DFT results

When Sr₂RuO₂S₂ (Imm2) (+2% biaxial strain in the (001) plane) is calculated with DFT (r2SCAN), the energy relative to the unstrained cell is 8.663 meV/atom and the mean in-plane stress, positive in tension is 3.715 GPa.
We ran PET-OMat-S (machine-learned potential) on SrNiSnH (strontium nickel tin hydride) (P4/nmm) (-1.2% biaxial strain in the (100) plane) and found that its energy relative to the unstrained cell is 1.284 meV/atom and its mean in-plane stress, positive in tension is -0.832 GPa.
We ran DFT-PBEsol on intermetallic MnAg (Pm3̄m) (remark: not the ground state) and found that its volume is 15.8 Å³ per atom.
When indium arsenide (-2% biaxial strain in the (001) plane) is calculated with PBE+D3 (remark: without LO-TO splitting), the top optical phonon is 212 cm⁻¹. Measurements on unstrained InAs (F-43m) find a highest zone-centre phonon of 221.8 cm⁻¹ (polycrystal, 295 K, micro-Raman).
We ran DFT-PBEsol on AlGaO₃ (aluminum gallium oxide) (R3c) (+1% uniaxial strain along [0001]) and found that its hole mass (harmonic mean over directions) is 1.447 m_e and its energy relative to the unstrained cell is 0.886 meV/atom.
We ran RPBE on PdAu2Sn (F-43m) (remark: doubtful: it includes the strain energy of another functional's geometry) and found that its energy of formation is -0.17 eV per atom.
We ran DFT (LDA) on intermetallic AgCuAl₄ (P4/mmm) and found that its volume is 17.0 Å³ per atom.
We ran DFT (LDA) on zinc sulfide (P6₃/mmc) (remark: doubtful: it includes the strain energy of another functional's geometry) and found that its energy relative to the P63mc (form 1) structure is 298.4 meV/atom.
We ran EAM (force field) on intermetallic CoFe₃ (P4/mmm) (-0.75% biaxial strain in the (001) plane) and found that its volume is 11.5 Å³ per atom.
We ran DFT-PBEsol on Hf2N (P42/mnm) (-1.2% biaxial strain in the (110) plane) and found that its lattice constant a is 5.276 Å, its lattice constant c is 3.182 Å, its density is 13.91 g/cm³, its mean distance to the nearest neighbour is 2.197 Å, its shortest distance from N to its first shell of neighbours is 2.184 Å and its longest distance from N to its first shell of neighbours is 2.221 Å.
When W3VS4Te4 (P3m1) is calculated with PBE+D3(BJ), the net moment is 0.06 μB per atom.
When TiTa₃NbC₅ (titanium tantalum niobium carbide) (Imm2) (+1.5% uniaxial strain along [001]) is calculated with DFT-PBE, the lattice constant a is 3.139 Å, the lattice constant b is 4.437 Å, the lattice constant c is 15.99 Å, the density is 11.09 g/cm³, the mean distance to the nearest neighbour is 2.216 Å and the shortest distance from Ta to its first shell of neighbours is 2.218 Å.
We ran DFT-PBEsol on CaCuOSe (Pmmm) and found that its mean Fermi velocity is 5.381 10⁵ m/s.
When ordered NiGe₀.₅Si₀.₅ (P2₁) is calculated with DFT-PBEsol, the lattice constant a is 4.581 Å, the lattice constant b is 4.527 Å, the lattice constant c is 4.601 Å, the density is 7.593 g/cm³, the mean distance to the nearest neighbour is 2.362 Å and the β of the conventional cell is 91.32 °.
We ran DFT (LDA) on MgZnGe₂O₆ (R3) (remark: doubtful) and found that its hole mass (harmonic mean over directions) is 2.485 m_e.
When ordered In₀.₅Ga₀.₅Sb (P3m1) (+1% biaxial strain in the (0001) plane) is calculated with WC, the lowest optical phonon at the zone centre (negative if imaginary) is 32.11 cm⁻¹.
When cubic strontium titanate (+1.6% biaxial strain in the (001) plane, other dimensions held) is calculated with PBE0, the theoretical smallest direct gap is 4.329 eV. Experimentally, unstrained SrTiO3 (cubic perovskite, Pm-3m) has a smallest direct gap of 3.75 eV (Γ-Γ).
When TaNbN2 (Imm2) is calculated with DFT-PBEsol, the lattice constant a is 2.886 Å, the lattice constant b is 2.886 Å, the lattice constant c is 10.21 Å, the density is 11.79 g/cm³, the mean distance to the nearest neighbour is 2.205 Å and the shortest distance from Nb to its first shell of neighbours is 2.209 Å.
When ZrNbSi2 (Pmc21) is calculated with PET-OMat-S (machine-learned potential), the volume is 16.6 Å³ per atom.
When Ti₂PtS₄Se₂ (P3̄m1) is calculated with DFT (LDA), the density of states within about 0.2 eV of the Fermi level is 0.244 states/eV per atom.
We ran HSE06@PBE on orthorhombic barium indate (+2% uniaxial strain along [100], other dimensions held) and found that its theoretical smallest direct gap is 2.183 eV. When Ba2In2O5 (Ima2) is measured, the optical gap is 2.94 eV (at an unstated temperature, by diffuse reflectance spectroscopy, on a polycrystal).
When Ga2AlAs3 (I-4m2) is calculated with revPBE, the volume is 24.7 Å³ per atom.
We ran DFT-PBE on intermetallic PtZn (P6₃/mmc) (remark: doubtful) and found that its density of states within about 0.2 eV of the Fermi level is 0.260 states/eV per atom.
When Nb₃MoS₇Se (P3m1) is calculated with SCAN (remark: doubtful), the density of states within about 0.4 eV of the Fermi level is 0.511 states/eV per atom.
We ran DFT-PBEsol on intermetallic LiIrAu (Imma) (-3.6% uniaxial strain along [100]) and found that its mean transverse strain is 1.127 %.
We ran DFT (LDA) on ordered In₀.₇₅Ga₀.₂₅ (Cmmm) and found that its density of states within about 0.2 eV of the Fermi level is 0.407 states/eV per atom.
We ran DFT-PBE on ZrTiSiGe (Pm) and found that its density of states within about 0.2 eV of the Fermi level is 0.282 states/eV per atom.
We ran PET-MAD-S 1.6 (machine-learned potential) on intermetallic Na₂AuSn (F4̄3m) and found that its longitudinal speed of sound in a polycrystal is 3.136 km/s, its transverse speed of sound in a polycrystal is 1.635 km/s and its elastic Debye temperature is 197.1 K.
We ran DFT (LDA) on ZrTaAlC (zirconium tantalum aluminum carbide) (P3m1) and found that its theoretical band gap is 0.00 eV.
When CaZrSi₂ (calcium zirconium silicide) (Amm2) (+1% biaxial strain in the (001) plane) is calculated with DFT-PBEsol, the volume is 19.8 Å³ per atom.
When a two-dimensional structure of molybdenum diselenide (-2% biaxial strain in its plane) is calculated with LAK, the theoretical band gap is 1.69 eV.
When Hg₂AsF (P6̄m2) is calculated with PBE+D3(BJ) (remark: doubtful: it includes the strain energy of another functional's geometry), the energy of formation is -0.47 eV per atom.